Calculated properties

In the lab, In (I4/mmm) shows a volume of 26.14 Å³/atom (diffraction). According to revPBE, indium (In) in Pm-3m has a cell volume per atom of 30.7 Å^3/atom.